DFT results

r2SCAN+rVV10 predicts that Ag2Ga2Te3Se in C2 has a mean atomic volume of 29 A^3/atom.
the study of adsorption in HSE06+D4 (starting from r2SCAN's structures) gives the (112) surface of Pd4Se in P-421c a HSE06+D4 adsorption energy of oxygen of 1.64 eV.
a search for hops corrected in HSE06 (with a learned potential, which alone relaxed some or all structures) predicts that SrGa4O7 in #15 has an E_m (H_i, lowest-barrier path, HSE06) of 0.775 eV.
RPBE predicts that the (10-10) surface of Mg3NiGa3 in P-62m (slab: large) has an E_ads(H) from RPBE of -0.10 eV, an E_ads(S) from RPBE of -1.51 eV and a ΔE_H* − ΔE_S* (RPBE) of 1.42 eV.
DFT-r2SCAN predicts that LuPdAl in P-62m has a density ρ of 9.00 g/cm³, an energy above the convex hull of competing phases of 17 meV/atom, an atomisation energy per atom of 4.90 eV per atom and a density of states at the Fermi energy of 0.57 per eV per atom.
DFT-r2SCAN predicts that Zr5AlSb3 in P63/mcm has a mean atomic volume of 21 A^3/atom.
DFT-r2SCAN predicts that KCu9Si4 (001) in #140 has a r2SCAN molecular adsorption energy of H2O of -0.51 eV.
DFT-r2SCAN predicts that potassium silver carbonate in #73 has a mean atomic volume of 14 A^3/atom. In experiments on KAgCO3 (Ibca), the volume is 14.58 Å³/atom (293 K, diffraction).
an optimally tuned hybrid (PBE-based) predicts that AgCd2InS4 in #31 has a tuned amount of Fock exchange in the short range of 27.7 % and a spread of the Wannier function used for tuning of 2.68 Å².
DFT-r2SCAN predicts that BaSn3O4 in P-62c has a density ρ of 5.93 g/cm³, an energy above the convex hull of competing phases of 33 meV/atom and an atomisation energy per atom of 4.75 eV per atom.
r2SCAN+rVV10 predicts that a neutral B vacancy in CsBF4 in Pnma (B-rich) has an E_f of 13.8 eV.
DFT-r2SCAN gives LiCa2Ge3 in #58 a mean atomic volume of 22 A^3/atom. Measurements on it find a volume of 22.54 Å³/atom (diffraction).
r2SCAN+rVV10 gives Ac2Ga2Te in #166 a ΔH_f of -1.2 eV per atom.
DFT-r2SCAN gives Al2SeS2 in #109 a self-trapped hole level depth of 0.69 eV and a self-trapping energy E_ST of a hole of 0.26 eV.
DFT-r2SCAN predicts that ordered NiGe0.5Si0.5 in #11 has an rms Fermi velocity of 7.08 10⁵ m/s, a Drude plasma frequency for E ∥ a of 5.54 eV, a Drude plasma frequency for E ∥ b of 5.52 eV and an ω_p (E ∥ c) of 4.74 eV.
r2SCAN+rVV10 predicts that normal spinel zinc ferrite has a density ρ of 5.40 g/cm³, an energy above the convex hull of competing phases of 31 meV/atom and an atomisation energy per atom of 4.95 eV per atom. Measurements on ZnFe2O4 (Fd-3m) find a density of 5.33 g/cm³ (spinel, X-ray density).
DFT-r2SCAN predicts that Mg2IrSn in #194 has a net magnetization of 0.0 Bohr magnetons per atom.
BEEF-vdW, on RPBE's structures predicts that mu-Ta7Co6 (0001) has an adsorption energy ΔE_H calculated with the BEEF-vdW functional of -0.88 eV.
DFT-r2SCAN gives Ti3Pt in Pm-3n a theoretical energy band gap of 0.0 eV. When it is measured, the band gap is 0 eV (a metal, no gap).
DFT-r2SCAN predicts that ZrPdGa2 (013) in #62 has a work function of 4.3 eV.
DFT-r2SCAN predicts that interstitial He in Ti8GaC4 in I4/m has a binding energy (BE) of one additional He atom of -2.31 eV, a relaxation volume of one He interstitial of 4.4 Å³ and a difference in total cell magnetic moment (with minus without one interstitial He atom) of 0.00 μ_B.
r2SCAN+D4 predicts that ordered Sb2Te1.5Se1.5 (100) in #8 has a surface energy σ of 0.1 J m⁻².
DFT-r2SCAN gives Ag2Al13 in #164 a rigidity modulus of 37 GPa and a Young's modulus E of 99 GPa.
DFT-r2SCAN predicts that Nb6IrGa in Pm-3 has a density ρ of 9.95 g/cm³, an energy above the convex hull of competing phases of 6 meV/atom, an atomisation energy per atom of 6.45 eV per atom and a density of states at the Fermi energy of 0.84 per eV per atom.
DFT-r2SCAN gives rhombohedral BaTiO3 in R3m a density ρ of 5.94 g/cm³, an energy above the convex hull of competing phases of -41 meV/atom and an atomisation energy per atom of 6.46 eV per atom. When BaTiO3 (perovskite, P4mm) is measured, the density is 6 g/cm³ (approximate).
RPBE predicts that the (110) surface of Fe8Pt in I4/mmm has an E_ads(O) from RPBE of -0.719 eV.
RPBE predicts that the (131) surface of GdSn2 in Cmcm has an E_ads(N) from RPBE of -0.91 eV.
r2SCAN+rVV10 gives K2BeSnTe4 (110) in #121 (remark: may be polar) a surface energy σ of 0.7 J m⁻².
a hybrid's calculation of manganese's light (HSE06 ΔSCF on r2SCAN+U's structure, scaled to measurement) predicts that barium magnesium fluoride in #36 has a Mn²⁺ photoluminescence (PL) energy of 2.114 eV.
the study of doping limits (r2SCAN+rVV10, against HSE06's band edges) gives ZnInAlS4 in #82 an n-type pinning energy below the CBM of 0.54 eV, a p-type pinning energy relative to the VBM of 1.32 eV and a doping limit (lesser of n-type and p-type) of 0.54 eV.
DFT-r2SCAN predicts that a neutral O monovacancy in nickel orthotitanate in #95 has a total magnetic moment difference (cell with one vacancy minus perfect cell) of 0.00 μ_B.
r2SCAN+rVV10 gives RbLiS in #129 a rigidity modulus of 17 GPa and a Young's modulus E of 43 GPa.